{"formula": "orthorhombic AgInS2(010)", "case": "4.1 Å film", "xc": "GGA-PBEsol", "ionization energy [eV]": 5.90}
{"formula": "InS", "case": "isolated sheet", "xc": "HSE06@PBE", "electron affinity χ [eV]": 4.17}
{"formula": "Nb2AsP(010)", "sg": "Imm2, No. 44", "case": "5.1 Å film", "xc": "GGA-PBE", "surface energy [J/m^2]": 2.49}
{"formula": "TiSn2NbS8", "sg": "P3m1, No. 156", "xc": "PBE+D3(BJ)", "cell parameter a [Å]": 3.513, "lattice parameter c [Å]": 22.91}
{"formula": "GaIn2PAs2", "sg": "I-4m2, No. 119", "xc": "PET-OMat-S (machine-learned potential)", "average volume per atom [Å³/atom]": 26.6}
{"formula": "SnGeO4", "sg": "Cmmm, No. 65", "case": "substitutional P impurity at the O site (PO) (next to 1 Ge and 2 Sn), 1 in 16", "xc": "PBEsol+D3(BJ)", "net spin magnetic moment per cell [μ_B]": 0.969, "highest spin magnetic moment among all atomic sites [μ_B]": 0.261}
{"formula": "CuGaTe2", "sg": "R3m, No. 160", "case": "substitutional Pb impurity at the Cu site (PbCu), 1 in 7", "xc": "GGA-PBE", "near-Fermi-level density of states (DOS, window half-width ≈ 0.4 eV) [states/eV per atom]": 0.264}
{"formula": "diamond cubic Si(001)", "case": "16.3 Å film, hydrogen-capped", "xc": "GGA-PBEsol", "electron affinity χ [eV]": 4.04}
{"formula": "MgHgI4", "sg": "P21/m, No. 11", "xc": "revPBE+D3", "average volume per atom [Å³/atom]": 40.3}
{"formula": "Os4Cd3Si3", "sg": "C2/m, No. 12", "case": "neutral Cd-on-Os antisite defect (CdOs) (next to 5 Cd, 4 Os and 4 Si), 30-atom cell", "xc": "GGA-PBEsol", "near-Fermi-level density of states (DOS, window half-width ≈ 0.4 eV) [states/eV per atom]": 0.517}
{"formula": "SnO2", "sg": "P63mc, No. 186", "case": "isolated sheet, 5 layers", "xc": "HSE06@PBE", "calculated direct gap Eg,dir [eV]": 3.560, "expt.": "bulk SnO2 (rutile, P42/mnm): band gap 3.7 eV (0 K)"}
{"formula": "W3GeSi5(100)", "sg": "Fmm2, No. 42", "case": "9.1 Å film", "xc": "GGA-PBE", "electron work function [eV]": 4.35}
{"formula": "WMoSe2Te2", "sg": "P3m1, No. 156", "case": "neutral Te-on-Se antisite defect (TeSe) (next to 3 Mo), 24-atom cell", "xc": "LDA", "calculated widest band gap in the vicinity of the Fermi level [eV]": 0.548, "calculated electronic gap between occupied and empty levels [eV]": 0.548}
{"formula": "Au", "case": "thin film exposing the (111) face, about 7 Å thick, with Pt for the outermost Au", "xc": "GGA-PBEsol", "remark": "doubtful", "electron work function [eV]": 6.02}
{"formula": "4H-ZnS(11-20)", "case": "5.8 Å film", "xc": "GGA-PBE", "calculated direct gap Eg,dir [eV]": 2.622, "expt.": "bulk ZnS (4H, P63mc): band gap 3.85 eV"}
{"formula": "LiVF4", "sg": "I41/a", "case": "(110) surface, 5.1 Å film", "xc": "GGA-PBEsol", "surface energy [J/m^2]": 0.28}
{"formula": "HfTiSn2S8", "sg": "P3m1, No. 156", "case": "neutral S monovacancy (VS) (site 2 of 8), 36-atom cell", "xc": "LDA", "calculated widest band gap in the vicinity of the Fermi level [eV]": 0.363, "calculated electronic gap between occupied and empty levels [eV]": 0.363}
{"formula": "Li2NbAsO6", "sg": "R3", "case": "Mo substituting for Nb, 1 in 4", "xc": "GGA-PBEsol", "cell parameter a [Å]": 5.054, "lattice parameter c [Å]": 14.00, "mean distance between the dopant and its 6 nearest neighbours [Å]": 1.956, "volumetric strain based on volume per atom [%]": 0.384}
{"formula": "TiSSe", "sg": "P63mc, No. 186", "case": "isolated sheet, 4 layers", "xc": "LDA", "remark": "doubtful: the gap is so narrow that the bands may be crossed or inverted", "calculated band gap Eg [eV]": 0.02}
{"formula": "W2Mo2STe7", "sg": "Pm, No. 6", "case": "isolated sheet, 1 layer", "xc": "optB88-vdW", "remark": "doubtful: it includes the strain energy of another functional's geometry", "ΔEf [eV atom⁻¹]": -0.12}
{"formula": "SbSeI", "sg": "Pnma, No. 62", "xc": "HSE06@PBE", "calculated widest band gap in the vicinity of the Fermi level [eV]": 1.956, "calculated electronic gap between occupied and empty levels [eV]": 1.956, "expt.": "band gap 1.66 eV"}
{"formula": "Ga3Al3AsSb5", "sg": "P1, No. 1", "case": "substitutional Te impurity at the Sb site (TeSb) (site 3 of 5), 1 in 10", "xc": "r²SCAN", "remark": "doubtful: it includes the strain energy of another functional's geometry", "substitutional energy [eV]": 0.18}
{"formula": "GeSnSTe(11-20)", "sg": "R3m, No. 160", "case": "4.2 Å film", "xc": "LDA", "calculated band gap Eg [eV]": 0.99}
{"formula": "orthorhombic Cd2SnO4(010)", "case": "14.9 Å film", "xc": "LDA", "remark": "doubtful: it includes the strain energy of another functional's geometry", "surface energy [J/m^2]": 1.31}